| Crystal | Symmetry | System | Functional | Remark | Result | experimental value |
|---|---|---|---|---|---|---|
| LaYCN₂O₂ | P3m1, trigonal | - | HSE06 | - | energy of formation -2.28 eV per atom | - |
| Pd2AuIn2 | P3m1 | - | PET-OMat-S (machine-learned potential) | - | shear modulus (Hill average) 21.66 GPa; Young's modulus (Hill average) 60.29 GPa; elastic constant C11 121.7 GPa; elastic constant C12 78.98 GPa; elastic constant C13 67.52 GPa; elastic constant C33 171.6 GPa | - |
| TiAs | P4/nmm, tetragonal | - | WC | - | volume 16.6 Å³ per atom | - |
| Zr₃Nb₅Pd₂ | Amm2, orthorhombic | - | PET-MAD-S 1.6 (machine-learned potential) | - | volume 18.7 Å³ per atom | - |
| Pd2PtSe6 | R-3 | - | r2SCAN | doubtful: it includes the strain energy of another functional's geometry | energy of mixing from PdSe2 and PtSe2 in the P-3m1 structure 5.706 meV/atom | - |
| Cd2ZnSeTe2 | Cmc21 | - | PBEsol | - | elastic Debye temperature 184.5 K | - |
| Cd₄PbS₅ | R3m, rhombohedral | - | r2SCAN | - | mean electron mass 0.26 electron masses | - |
| Co₂VSi₃ | P4̄m2, tetragonal | - | HSE06 | - | density of states within about 0.2 eV of the Fermi level 0.293 states/eV per atom; shear modulus (Hill average) 94.03 GPa; Young's modulus (Hill average) 244.6 GPa; elastic constant C11 305.2 GPa; elastic constant C12 170.2 GPa; elastic constant C13 139.2 GPa | - |
| Pt₇Ni | Fm3̄m, cubic | ε_biax = +2% in the (001) plane | LDA | doubtful | net moment 0.18 μB per atom | - |
| wurtzite MgTe | - | under 4 GPa | r2SCAN | - | lattice constant a 4.440 Å; lattice constant c 7.237 Å; density 4.083 g/cm³; mean distance to the nearest neighbour 2.716 Å; shortest distance from Te to its first shell of neighbours 2.716 Å; longest distance from Te to its first shell of neighbours 2.721 Å | MgTe (wurtzite, P63mc) at ambient pressure: a = 4.53, c = 7.406 Å (300 K), density 3.85 g/cm³ |
| Sc₂In₃AlN₆ | C2/m, monoclinic | - | PET-OMAD-S (machine-learned potential) | - | bulk modulus 191 GPa | - |
| MoVB₄ | P6/mmm, hexagonal | - | r2SCAN | - | resistivity at 300 K 26.9 μΩ cm | - |
| CsErS₂ | R3̄m, rhombohedral | - | LDA (VWN) | - | net moment 0.75 μB per atom | - |
| Ga3AlNAs3 | Pm | -0.5% biaxial strain in the (001) plane | MACE-MPA-0+D3(BJ) (machine-learned potential) | - | energy relative to the unstrained cell 0.380 meV/atom; mean in-plane stress, positive in tension -0.644 GPa | - |
| HgSe | C2/m, monoclinic | - | r²SCAN+rVV10 | - | volume 24.8 Å³ per atom | HgSe (F-43m): volume 27.98 Å³/atom (diffraction) |
| HgSnN₂ | I4̄2d, tetragonal | - | PET-OMat-S (machine-learned potential) | without LO-TO splitting | top optical phonon 627 cm⁻¹ | - |
| AgMgBO₃ | P1̄, triclinic | - | PBEsol | - | shear modulus (Hill average) 37.03 GPa; Young's modulus (Hill average) 100.6 GPa; Poisson's ratio (Hill average) 0.358; longitudinal speed of sound in a polycrystal 5.894 km/s; transverse speed of sound in a polycrystal 2.769 km/s | - |
| Mn₂CrSn | F4̄3m, cubic | - | HSE03 | - | lowest optical phonon at the zone centre (negative if imaginary) 133.5 cm⁻¹ | - |
| VSe₂ | R3̄m, rhombohedral | - | PBEsol+DMFT | - | largest lasting moment of a d shell in the paramagnet 0.594 μB; largest instantaneous moment of a d shell 1.922 μB; mass enhancement of the quasiparticles 1.599 | - |
| BeZnSi₂As₄ | I4̄2m, tetragonal | - | LDA | - | theoretical band gap 0.37 eV | - |
| Be₂Zn₃S₂Se₃ | R3m, rhombohedral | - | optB86b-vdW | doubtful: it includes the strain energy of another functional's geometry | energy of formation -0.80 eV per atom | - |
| BaCoIrO₆ | P312, trigonal | - | PBEsol+DMFT | - | largest lasting moment of a d shell in the paramagnet 0.021 μB; largest instantaneous moment of a d shell 1.284 μB | - |
| YNbO4 | I41/amd | - | r2SCAN | - | lowest optical phonon at the zone centre (negative if imaginary) 87.26 cm⁻¹; mean electronic relative permittivity 3.771; long-wavelength refractive index (mean over directions) 1.942; birefringence (extraordinary less ordinary index) 0.146 | - |
| Mn2OsAl3 | P4/mmm | - | MACE-MPA-0 (machine-learned potential) | - | elastic constant C44 110.2 GPa; Poisson's ratio (Hill average) 0.257; longitudinal speed of sound in a polycrystal 5.243 km/s; transverse speed of sound in a polycrystal 2.997 km/s; elastic Debye temperature 416.1 K | - |
| CdI2-type HfSe₂ | - | - | GW (G₀W₀@HSE06) | - | theoretical band gap 1.26 eV | band gap 1.1 eV |
| Nb₂AuC | R3̄m, rhombohedral | ε_biax = +1.5% in the (101̄0) plane | MACE-MPA-0 (machine-learned potential) | - | energy relative to the unstrained cell 4.513 meV/atom; mean in-plane stress, positive in tension 3.142 GPa | - |
| CuAgCdSnS₄ | I4̄, tetragonal | - | GAM | - | energy of formation -0.33 eV per atom | - |
| hexagonal La2O3 | P-3m1 | -1.5% uniaxial strain along [11-20] | HSE06 | - | theoretical band gap 5.29 eV | unstrained La2O3 (P-3m1): band gap 5.4 eV (single crystal, optical absorption edge) |
| Li₂SiS₃ | Cmc2₁, orthorhombic | under 2 GPa | evGW0@PBEsol | - | theoretical band gap 4.94 eV | - |
| Y₂Ni₄Ge₂SbAs | Amm2, orthorhombic | - | PBEsol | - | density 7.623 g/cm³; mean distance to the nearest neighbour 2.483 Å; lattice constant a 5.789 Å; lattice constant b 5.796 Å; lattice constant c 9.796 Å; mean distance from As to its 5 nearest neighbours 2.346 Å | - |
| Rb₃TlCl₄ | I4/mmm, tetragonal | - | rev-vdW-DF2 | - | mean electron mass 0.66 electron masses | - |
| ScZrRuCo | F-43m | on the lattice of ScZrRuIr | r2SCAN | doubtful: the cells may be in different spin or electronic states, so their differences needn't come from the stated change; without LO-TO splitting | top optical phonon 246 cm⁻¹ | - |